MoHfS3Te (No. 156), fixed TiMoS3Te cell
functional: HSE06
calculated band gap: 0.00 eV

CuSn (No. 166)
functional: GAM
remark: doubtful: it relaxed to a cell whose proportions differ from the given one's by over 8%
average volume per atom: 19.1 Å³/atom
observed: CuSn (P63/mmc): volume 19.33 Å³/atom (diffraction)